First-principles data

Sn₂CuAu (space group No. 164) was studied in PET-MAD-S 1.6 (machine-learned potential), where its atomic volume equals 20.7 A^3/atom.

YPS₄ (space group No. 82) was studied in PET-OMat-S+D3(BJ) (machine-learned potential), where its atomic volume equals 22.3 A^3/atom. In the lab, YPS4 (I41/acd) shows a volume of 22.47 Å³/atom (diffraction).

Within DFT (LDA), In2Al2P3As (space group P3m1) is found to have an atomic volume of 23.0 A^3/atom.

Within DFT (LDA), Mo2SiP (space group P-6m2) is found to have an atomic volume of 14.1 A^3/atom.

Within DFT (LDA), RuNbN (space group P4/nmm) is found to have an atomic volume of 12.3 A^3/atom.

ordered Ta₀.₅Nb₀.₅C (space group No. 115) was studied in DFT-PBE, where its atomic volume equals 14.1 A^3/atom.

InP (+1.2% [111] uniaxial strain) was studied in Vashishta (force field), where its atomic volume equals 25.4 A^3/atom. As measured, unstrained InP (F-43m) has a volume of 25.27 Å³/atom (diffraction).

Within PET-OMAD-S (machine-learned potential), GaP is found to have an atomic volume of 20.1 A^3/atom. When it is measured, the volume is 20.24 Å³/atom (diffraction).

Within vdW-DF-cx, wurtzite BP (space group P63mc) (at 3 GPa) is found to have an atomic volume of 11.7 A^3/atom. Measurements on BP (F-43m) at ambient pressure find a volume of 11.77 Å³/atom (diffraction).

YLaO₃ (space group No. 187) was studied in DFT-PBE, where its atomic volume equals 21.0 A^3/atom.

GaAlAg₂Te₄ (space group No. 82) was studied in PET-OMAD-S (machine-learned potential), where its atomic volume equals 30.0 A^3/atom.

Ir ((001) biaxial strain, ε = -3%) was studied in optB88-vdW, where its atomic volume equals 14.1 A^3/atom. Measurements on unstrained Ir (Fm-3m) find a volume of 14.15 Å³/atom (diffraction).

Within DFT-PBEsol, shandite Pb₂Ni₃S₂ is found to have an atomic volume of 17.2 A^3/atom. Experiment gives Pb2Ni3S2 (R-3m) a volume of 17.51 Å³/atom (diffraction).

Zn₂BeS₃ (space group No. 156) was studied in DFT-PBEsol, where its atomic volume equals 17.6 A^3/atom.

TiTa₃C₄ (space group No. 65) was studied in DFT-PBEsol, where its atomic volume equals 10.7 A^3/atom.

Within DFT-PBEsol, AgLaSb₂ (space group No. 129) is found to have an atomic volume of 25.5 A^3/atom.

Within PBE+D3(BJ), 6H-SiC (+1.5% [0001] uniaxial strain) is found to have an atomic volume of 10.5 A^3/atom. Experimentally, unstrained SiC (6-layer polytype, P63mc) has a volume of 10.36 Å³/atom (diffraction).

anti-CdI2-type Ta₂C (at 9 gigapascals) was studied in MACE-MPA-0 (machine-learned potential), where its atomic volume equals 13.4 A^3/atom. In experiments on Ta2C (P-3m1) at ambient pressure, the volume is 13.77 Å³/atom (293 K, diffraction).

Within MACE-MPA-0 (machine-learned potential), RhRu₃ (space group No. 187) is found to have an atomic volume of 13.9 A^3/atom.

Within DFT-PBEsol, ZrPdSn (space group F-43m) is found to have an atomic volume of 20.9 A^3/atom. Measurements on it find a volume of 21.05 Å³/atom (diffraction).

Within vdW-DF-cx, antifluorite Li₂Se is found to have an atomic volume of 18.2 A^3/atom. Experiment gives it a volume of 18.05 Å³/atom (diffraction).

Within PET-OMAD-S (machine-learned potential), PtK₂C₂ (space group No. 164) is found to have an atomic volume of 23.3 A^3/atom.

α-GeTe (space group R3m) (-1.2% biaxial strain in the (0001) plane) was studied in DFT-PBE, where its atomic volume equals 27.5 A^3/atom. Measurements on unstrained GeTe (Fm-3m) find a volume of 27.16 Å³/atom (diffraction).

B₂AsSb (space group No. 160) (-3% [0001] uniaxial strain) was studied in PET-OMat-S+D3(BJ) (machine-learned potential), where its atomic volume equals 15.4 A^3/atom.